Task: estimate the LDA result for demicheleite-(Cl) (BiSCl) (space group Pnma) (remark: doubtful: it includes the strain energy of another functional's geometry).
Answer: heat of formation -0.80 eV per atom
Experiment gives BiSCl (Pnma) a formation enthalpy of -207.5 kJ/mol (powder, 298 K, decomposition pressure measurements).

Q: What does r2SCAN give for a (001)-oriented orthorhombic IrCs₂OCl₅ surface (space group Cmcm, No. 63) (12.9 Å film)?
A: The E_surf is 0.11 J/m^2.

Task: estimate the PBEsol result for a F(Cl) center (site 2 of 2) in rhombohedral PbAgNa₂Cl₆ (space group R3, No. 146) (1 in 24).
Answer: average DOS within approximately ±0.4 eV of the Fermi level 0.276 states/eV per atom

Q: What does LDA give for Co substituting for Ge (site 1 of 2) in Ge3Te4 (space group R-3m) (1 in 12)?
A: The average DOS within approximately ±0.4 eV of the Fermi level is 0.461 states/eV per atom.

Task: estimate the HSE06 result for a neutral Te-on-S antisite (next to 1 Sn and 2 Te) in a sheet of SnTeS4 (36-atom cell).
Answer: theoretical largest Eg near the Fermi energy 1.403 eV and theoretical E_LUMO − E_HOMO 1.403 eV

Task: estimate the HSE06 result for the (110) surface of MgHfCuZn (space group F-43m) (6.7 Å film) (remark: doubtful: it includes the strain energy of another functional's geometry).
Answer: E_surf 1.59 J/m^2

Q: What does HSE06 give for a V(N)[0] center (site 3 of 5) in monoclinic Hf₈CN₇ (space group P2/m, No. 10) (32-atom cell, from the pure elements) (remark: doubtful: it includes the strain energy of another functional's geometry)?
A: The formation enthalpy is 3.57 eV.

Task: estimate the PET-OMAD-S (machine-learned potential) result for tetragonal PbSr₃Te₄ (space group P4/mmm, No. 123).
Answer: compression modulus 34 GPa

Q: What does SCAN+rVV10 give for a Cᵢ[0] center in tetragonal AuSr₈As₅ (space group I4̄, No. 82) (28-atom cell)?
A: The theoretical largest Eg near the Fermi energy is 0.504 eV and the theoretical E_LUMO − E_HOMO is 0.504 eV.

Task: estimate the MS1 result for the (010) surface of TlF (space group Pmmn) (17.8 Å film).
Answer: ionization potential 5.63 eV

Q: What does r2SCAN give for scheelite-type ScLiF₄?
A: The volume per atom is 10.3 Å³ per atom.

Q: What does PBEsol give for Sc6ZnSe5 (space group C2/m)?
A: The volume per atom is 19.6 Å³ per atom.

Task: estimate the PBEsol result for a (101)-oriented tetragonal PtIrZr₄ surface (space group P4/mcc, No. 124) (6.3 Å film).
Answer: average DOS within approximately ±0.2 eV of the Fermi level 1.197 states/eV per atom

Q: What does PET-MAD-S 1.6 (machine-learned potential) give for chalcopyrite ZnGeAs₂ (space group I4̄2d, No. 122)?
A: The C44 is 51.20 GPa, the Poisson's ratio (Hill) is 0.249, the polycrystalline longitudinal sound velocity is 4.700 km/s, the transverse acoustic velocity vT in polycrystalline form is 2.716 km/s and the Debye characteristic temperature from elastic data is 317.4 K.
In experiments on it, the transverse speed of sound is 2.73 km/s and the Debye temperature is 263 K (from elastic constants).

Task: estimate the HISS result for a (100)-oriented tetragonal PdNb₂Si₂ surface (space group P4/mbm, No. 127) (12.8 Å film) (remark: doubtful: it includes the strain energy of another functional's geometry).
Answer: E_surf 2.62 J/m^2

Task: estimate the HSEsol result for a sheet of Po3Bi2 (space group R-3m) (2 layers).
Answer: theoretical bandgap 0.37 eV

Q: What does PBEsol give for a (110)-oriented tetragonal AlRuMo surface (space group I4mm, No. 107) (8.3 Å film)?
A: The electron work function is 4.66 eV.

Q: What does MS1 give for Br substituting for Te (4-fold site) in ZrTiTe3 (space group P-1) (1 in 18)?
A: The average DOS within approximately ±0.4 eV of the Fermi level is 0.678 states/eV per atom.

Q: What does r2SCAN give for a N(P) center (next to 1 Al and 3 Ga) in monoclinic ordered Ga₀.₈Al₀.₂P₀.₄Sb₀.₆ (space group Cm, No. 8) (1 in 6)?
A: The substitution energy is 1.67 eV.

Task: estimate the HSE06 result for a (111)-oriented cubic Sn₂Ca₆O surface (space group Fm3̄m, No. 225) (5.6 Å film).
Answer: theoretical bandgap 0.00 eV

Q: What does MEAM (force field) give for the (11-20) surface of Co3Al4 (space group R3m) (6.8 Å film)?
A: The E_surf is 1.55 J/m^2.

Task: estimate the r2SCAN result for a (112̄0)-oriented rhombohedral InBP₂ surface (space group R3m, No. 160) (9.1 Å film).
Answer: E_surf 0.07 J/m^2

Q: What does r2SCAN give for a W(Mo)[0] center (site 3 of 3) in orthorhombic Mo₅W₇ (space group Cmmm, No. 65) (24-atom cell)?
A: The average outward relaxation of the first-neighbor shell around the defect is 0.002 Å and the max. displacement of host atoms is 0.003 Å.

Task: estimate the HSE06 result for a (101̄0)-oriented rhombohedral MoTiC₂ surface (space group R3̄m, No. 166) (3.5 Å film).
Answer: theoretical bandgap 0.00 eV